orthorhombic Ba2Sc2O5 (barium scandium oxide) (Ima2, orthorhombic) by DFT-HSE06 → computed direct gap E_g^dir 4.32 eV, bandgap calculated with spin–orbit coupling (SOC) 4.31 eV, mass density 5.05 g/cm³, E_compound − E_competing phases 23 meV per atom
tetragonal Fe4Ir intermetallic (I4/m, tetragonal) by DFT-r2SCAN → net spin moment 2.40 Bohr magnetons per atom
moganite (SiO2) (C2/c, monoclinic), element: O by r²SCAN, harmonic → min ω_opt(Γ) (r2SCAN, < 0 if imaginary) 64 1/cm, frequency of the top phonon branch at Γ at the r2SCAN level, ignoring LO-TO splitting 1199 1/cm, DFT (r2SCAN) frequency of the lowest-lying period-doubling lattice mode (imaginary taken as negative) 64 1/cm, most negative vibrational frequency with the r2SCAN meta-GGA (0 if all frequencies are real) 0 1/cm, ω_max (r2SCAN) 1254 1/cm, mean phonon wavenumber at the r²SCAN level 567 1/cm [lab value: SiO2 (rutile (stishovite), P42/mnm): highest zone-centre phonon 967 cm⁻¹ (Raman scattering)]
tetragonal Ti2Ga3Al intermetallic (I-4m2, tetragonal) by DFT-r2SCAN → bulk modulus 118 GPa
trigonal BaSb2O6 (P-31m, trigonal) by DFT-r2SCAN → largest eigenvalue of κ_lat (r2SCAN, phonon BTE, T = 300 K) 10.53 W/m·K
Mn2CoAl2B2 (Cmmm), (101) surface by DFT-r2SCAN → E_surf 2.14 J/m2
wurtzite ZnSe by Boltzmann equation in the hybrid HSE06 → off-diagonal share of the lattice thermal conductivity at 300 K in an HSE06 BTE calculation 0.32 %, anisotropy factor κ_lat(max)/κ_lat(min) at T = 300 K from the BTE with the HSE06 hybrid functional 1.06, HSE06 Boltzmann-transport lattice thermal conductivity κ_l along the poorest-conducting direction at 300 K 16.21 W/m·K, mode-averaged relative phonon linewidth ⟨Γ/ω⟩ (HSE06 + BTE, 300 K) 0.87 %, directionally averaged HSE06 κ_L at 300 K 16.51 W/m·K [lab value: ZnSe (F-43m): thermal conductivity 19 W/(m K) (300 K)]
monoclinic YAl3N4 (yttrium aluminum nitride) (Cm, monoclinic) by r²SCANh (remark: without LO-TO splitting) → highest phonon wavenumber at q = 0 (without LO–TO splitting) 760 1/cm
β-MoGe2 (I4/mmm, tetragonal) by Meep, on r²SCAN → WGP ER (λ = 365 nm) 43.2 dB, transmission of the wire grid at 365 nm 63 %
orthorhombic BaPbHf2O6 (barium lead hafnium oxide) (Imm2, orthorhombic) by DFT-HSE06 → computed direct gap E_g^dir 5.12 eV, mass density 9.15 g/cm³, E_compound − E_competing phases 21 meV per atom
Co3GaGe2 (P6/mmm), (20-21) surface by DFT-r2SCAN → workfunction 4.64 eV
orthorhombic Ca3Rh2Bi3 intermetallic (Cmcm, orthorhombic) by DFT-r2SCAN → avg. imaginary dielectric constant from band-to-band transitions (800–2500 nm) 19.4, volume-normalized absorption cross-section of a small spherical particle in water, averaged over λ = 700–1350 nm 7.8 μm² per μm³, volume-normalized absorption cross-section of a small spherical particle in water, averaged over λ = 400–700 nm 19.0 μm² per μm³